Computed values

AtCl<sub>3</sub> (Cmc2<sub>1</sub>) / PET-MAD-S 1.6+D3(BJ) (machine-learned potential) (remark: without LO-TO splitting) / highest zone-center phonon frequency 304 cm-1
MgIr<sub>3</sub> intermetallic (Imm2) / GGA-PBEsol (remark: without LO-TO splitting) / highest zone-center phonon frequency 346 cm-1
BaSrBiVO6 (R3) / HSE (remark: without LO-TO splitting) / highest zone-center phonon frequency 811 cm-1
aluminum nitride (AlN), -0.5% uniaxial strain along [0001] / MEAM (force field) (remark: without LO-TO splitting) / highest zone-center phonon frequency 804 cm-1; vs measured: AlN (F-43m): highest zone-centre phonon = 646 cm⁻¹ (film, infrared spectroscopic ellipsometry)
chalcopyrite CdSnSb<sub>2</sub>, -2.4% biaxial strain in the (100) plane / PET-MAD-S 1.6+D3(BJ) (machine-learned potential) (remark: without LO-TO splitting) / highest zone-center phonon frequency 192 cm-1
Ge<sub>3</sub>O<sub>4</sub> (P2<sub>1</sub>/c), +0.75% uniaxial strain along [001] / r2SCAN+rVV10 (remark: without LO-TO splitting) / highest zone-center phonon frequency 792 cm-1
Ti<sub>2</sub>ZnAl<sub>3</sub> intermetallic (R-3m) / GGA-PBEsol (remark: without LO-TO splitting) / highest zone-center phonon frequency 542 cm-1
Sr<sub>6</sub>S<sub>5</sub>Se (C2/m) / r2SCAN+D3(BJ)-ATM (remark: without LO-TO splitting) / highest zone-center phonon frequency 245 cm-1
CaZnBr2 (R-3m) / r²SCAN (remark: without LO-TO splitting) / highest zone-center phonon frequency 240 cm-1
B<sub>6</sub>P<sub>2</sub>AsSb<sub>3</sub> (P3m1) / PET-OMat-S (machine-learned potential) (remark: without LO-TO splitting) / highest zone-center phonon frequency 731 cm-1
GaAl<sub>3</sub>As<sub>2</sub>PSb (Pm) / GGA-PBEsol (remark: without LO-TO splitting) / highest zone-center phonon frequency 404 cm-1
BaRu2P2 (I4/mmm) / GGA-PBEsol (remark: without LO-TO splitting) / highest zone-center phonon frequency 382 cm-1